Calculated properties

DFT (PBE) gives monoclinic Hf$_5$N$_5$O$_2$ (C2/m, #12) an atomic volume of 11.8 A^3/atom. DFT (PBEsol) gives GeF2 (Fm-3m) an atomic volume of 13.4 A^3/atom. In the lab, GeF2 (P212121) shows a volume of 16.73 Å³/atom (diffraction). SevenNet-l3i5 (machine-learned potential) gives monoclinic CrW$_2$Ta$_2$Ti (C2/m, #12) (+3.6% strain applied along the [100] axis) an energy relative to the unstrained structure of 9.109 meV per atom and an applied uniaxial stress (σ > 0 for tension) of 5.044 GPa. SevenNet-0 (machine-learned potential) predicts that orthorhombic Zr$_3$SiO$_8$ (Pmmm, #47) has an atomic volume of 10.5 A^3/atom. PBE0@PBE gives monoclinic Pb$_6$SSe$_2$Te$_3$ (C2/m, #12) (+3.6% (001) biaxial strain) a calculated E$_g$ of 1.16 eV. DFT (PBEsol) predicts that trigonal Ti$_2$ZrSr$_3$O$_9$ (P$\bar{3}$m1, #164) (under +0.75% shear between [11$\bar{2}$0] and [0001]) has a mean NN distance of 2.115 Å, a shortest Zr–neighbor distance in the first coordination shell of 2.048 Å and a longest Zr–X distance (X = first-shell neighbor) of 2.058 Å. DFT (PBEsol) predicts that TaNbC2 (R-3m) (at 6 GPa) has a lattice parameter along the a axis of 3.125 Å, a length of lattice vector c of 15.31 Å, a calculated density of 11.46 g/cm3, a mean NN distance of 2.205 Å, a shortest Ta–neighbor distance in the first coordination shell of 2.199 Å and a longest Ta–X distance (X = first-shell neighbor) of 2.199 Å. PET-MAD-S 1.6 (machine-learned potential) predicts that hexagonal LuH$_3$O$_3$ (P6$_3$, #173) (-1.5% (11$\bar{2}$0) biaxial strain) has an atomic volume of 8.0 A^3/atom. DFT (PBE) predicts that CdHgSeTe (Pmm2) has a lattice parameter along the a axis of 4.558 Å, a cell parameter along the b axis of 4.564 Å, a length of lattice vector c of 6.419 Å, a calculated density of 6.462 g/cm3 and a mean NN distance of 2.756 Å. DFT (PBEsol) predicts that orthorhombic Ge$_3$Si$_{11}$ (Imm2, #44) has a longest Ge–X distance (X = first-shell neighbor) of 2.391 Å. PET-OMat-S+D3(BJ) (machine-learned potential) predicts that epsilon-GaTe has a lowest optical phonon frequency at Γ (imaginary shown as negative) of 20.92 1/cm. r2SCAN meta-GGA predicts that orthorhombic ZrK$_2$O$_3$ (Pnma, #62) (under +4.5% shear between [001] and [010]) has a m$_h$* (harmonic average over directions) of 2.433 mₑ, an energy relative to the unstrained structure of 2.238 meV per atom and a stress in shear of 0.889 GPa. PET-OMat-S (machine-learned potential) gives rhombohedral AgLi$_3$Nd$_2$ (R$\bar{3}$m, #166) (+2% strain applied along the [0001] axis) an atomic volume of 23.4 A^3/atom. r2SCAN meta-GGA gives trigonal ordered BiTe$_{0.5}$Se$_{0.5}$ (P3m1, #156) (remark: doubtful: it includes the strain energy of another functional's geometry) a formation energy per atom of -0.29 eV atom⁻¹. HSE06@PBE gives orthorhombic BiSbSe$_3$ (Pnma, #62) (-3% strain applied along the [010] axis) a calculated lowest direct band-gap energy E$_{dir}$ of 1.232 eV. HSE06 hybrid DFT gives zincblende CdTe (+1% (111) biaxial strain) a calculated E$_g$ of 1.34 eV. In experiments on unstrained CdTe (cubic, F-43m), the band gap is 1.44 eV (direct). PET-MAD-S 1.6 (machine-learned potential) predicts that trigonal AlGaAsSb (P3m1, #156) (remark: without LO-TO splitting) has a maximum zone-center phonon frequency (no LO-TO splitting) of 356 1/cm. PET-OMAD-S (machine-learned potential) predicts that rhombohedral GaZn$_4$MgOs$_2$ (R$\bar{3}$m, #166) has a formation energy per atom of 0.22 eV atom⁻¹. DFT-LDA gives Pb5Ge11 (P3m1) (on the lattice of Sn5Ge11) a DOS near E$_F$ (about ±0.4 eV) of 0.152 states/eV per atom. DFT (PBEsol) predicts that rhombohedral ordered Al$_{0.2}$Sc$_{0.8}$N (R$\bar{3}$m, #166) has an atomic volume of 10.6 A^3/atom. GW (G₀W₀@PBE) predicts that GeSi2 (I-4m2) (+2% uniaxial strain along [001]) has a calculated lowest direct band-gap energy E$_{dir}$ of 1.209 eV. r²SCAN+rVV10 predicts that TiS2 (P-3m1) has an atomic volume of 19.3 A^3/atom. Experimentally, it has a volume of 19.14 Å³/atom (diffraction). PET-MAD-S 1.6 (machine-learned potential) gives rhombohedral KClF$_2$ (R$\bar{3}$m, #166) an elastic modulus C$_{44}$ of 13.41 GPa, a Poisson's ratio (Voigt–Reuss–Hill average) of 0.362, an isotropic aggregate V$_P$ of 3.798 km/s, a transverse wave speed c$_T$ in a polycrystalline solid of 1.768 km/s and a θ$_D$^el of 229.2 K. DFT (PBEsol) predicts that InCo3BiS2 (R-3m) (-1.5% biaxial strain in the (0001) plane) has an atomic volume of 15.3 A^3/atom. DFT (PBEsol) predicts that orthorhombic Sn$_3$TiO$_8$ (Cmmm, #65) (remark: without LO-TO splitting) has a maximum zone-center phonon frequency (no LO-TO splitting) of 744 1/cm. HSE06@PBE gives cubic Al$_2$YLaO$_6$ (Fm$\bar{3}$m, #225) a calculated lowest direct band-gap energy E$_{dir}$ of 4.898 eV. DFT (PBE) gives orthorhombic TaPb$_2$ScO$_6$ (Pmm2, #25) (-1% strain applied along the [001] axis) an atomic volume of 14.1 A^3/atom. Vashishta (force field) predicts that high tridymite (SiO$_2$) (pressurized to 4 GPa) has an atomic volume of 15.7 A^3/atom. As measured, SiO2 (P63/mmc) at ambient pressure has a volume of 15.23 Å³/atom (diffraction). MACE-MPA-0 (machine-learned potential) gives zinc-blende GaSb (F-43m) (+3% uniaxial strain along [110]) an atomic volume of 30.2 A^3/atom. PBE+D3(BJ) predicts that VSe2 (P-3m1) (remark: not the ground state) has an atomic volume of 18.8 A^3/atom. RPBE gives orthorhombic ordered In$_{0.5}$Al$_{0.5}$Bi (Amm2, #38) a calculated E$_g$ of 0.00 eV. r²SCAN+rVV10 predicts that AlBNAs (P-6m2) (on the lattice of AlBNP) has a calculated lowest direct band-gap energy E$_{dir}$ of 0.740 eV.